[PBEsol on HSE06 bands with spin–orbit coupling] B4N3P (space group Cm): isotropically averaged electron mobility μ_e at room temperature = 540.8 cm²/Vs, mean electron mobility in the plane of strain at room temperature = 659.2 cm²/Vs, electron drift mobility at room temperature, perpendicular to the strain plane = 303.9 cm²/Vs, μ_h (300 K, directional average) = 388.0 cm²/Vs, ⟨μ_h⟩ in the strained plane (300 K) = 461.7 cm²/Vs, p-type carrier mobility at room temperature, perpendicular to the plane of applied strain = 240.7 cm²/Vs
[revTPSS] YTi2N3 (space group I4/mmm), at 1.5 GPa: volume per atom = 11 A^3/atom
[r2SCAN] NiP (space group Cmcm): lowest Γ-point phonon frequency excluding acoustic modes (imaginary reported as negative) = 78.44 cm-1
[PBEsol] CaMgLuWO6 (space group Cm): density of states within about 0.2 eV of the Fermi energy = 0.499 states/eV per atom, G_H = 71.99 GPa, Young's modulus E in the Hill approximation = 188.6 GPa, Poisson's ratio (Voigt–Reuss–Hill average) = 0.310, longitudinal wave speed c_L in a polycrystal = 6.053 km/s, v_t (polycrystal) = 3.176 km/s
[HSE06] AcGaF6 (space group R-3m), at 12 GPa: relative volume variation = -8.718 %
[r²SCAN+D3(BJ)] ordered Ba0.75Ca0.25Te (space group Cmmm): formation energy = -2.0 eV/atom
[rVV10] GeAs (space group C2/m): volume per atom = 25 A^3/atom
[r²SCAN+D3(BJ)] ordered VSeBr0.25Cl0.75 (space group Cm): volume per atom = 22 A^3/atom
[rVV10] Sn2O3 (space group C2/m), -2% (001) biaxial strain: lowest Γ-point phonon frequency excluding acoustic modes (imaginary reported as negative) = 65.59 cm-1
[r²SCAN+D3(BJ)] WTi3SSe7 (space group P3m1), on the lattice of WMo3SSe7: lowest Γ-point phonon frequency excluding acoustic modes (imaginary reported as negative) = 14.78 cm-1
[optB86b-vdW] Fr2Ag3I2Br3 (space group C2/m) (remark: doubtful: it includes the strain energy of another functional's geometry): formation energy = -1.1 eV/atom
[r2SCAN] AlB2-type HfB2 (space group P6/mmm): volume per atom = 10 A^3/atom; vs experimental value: volume = 9.90 Å³/atom (diffraction)
[PBEsol] Ti2RuCu (space group P4/mmm): lowest Γ-point phonon frequency excluding acoustic modes (imaginary reported as negative) = 91.65 cm-1
[HSE06] KTlCu2Br4 (space group I222): bulk modulus B = 10 GPa
[PBEsol] Y2HfN3 (space group P-3m1): bulk modulus B = 206 GPa
[HSE06] TeO2 (space group C2), at 4.5 GPa: calculated E_gap = 4.2 eV; vs experimental value: TeO2 (P41212) at ambient pressure: optical gap = 3.5 eV
[PET-OMAD-S (machine-learned potential)] C (space group Fd-3m), +2.25% shear, axes [001] and [110]: elastic strain energy = 4.675 meV per atom, shear stress τ = 12.07 GPa
[PBEsol] RbCsAg3AuSb2 (space group Cm) (remark: without LO-TO splitting): top zone-centre optical mode = 248 cm-1
[EV93] Ca3Sc4O9 (space group R-3): calculated E_gap = 4.1 eV
[r2SCAN] MoN2 (space group Fd-3m) (remark: without LO-TO splitting): top zone-centre optical mode = 1180 cm-1
[PBEsol] NiPb4 (space group Fmmm): volume per atom = 27 A^3/atom
[PET-OMat-S (machine-learned potential)] Sr2Ca2As2S (space group I4/mmm): G_H = 13.11 GPa, Young's modulus E in the Hill approximation = 35.47 GPa, c11 = 99.48 GPa, c12 = 4.29 GPa, c13 = 13.25 GPa, c33 = 101.5 GPa
[PET-MAD-S 1.6 (machine-learned potential)] Hf4RhCd (space group P4/mmm) (remark: without LO-TO splitting): top zone-centre optical mode = 160 cm-1
[BEEF-vdW] Mn2AlB2 MAB phase (space group Cmmm), ε_biax = +3% in the (001) plane, all other strains zero: calculated E_gap = 0.0 eV; vs experimental value: unstrained Mn2AlB2 (Cmmm): band gap = 0 eV (metallic, no gap)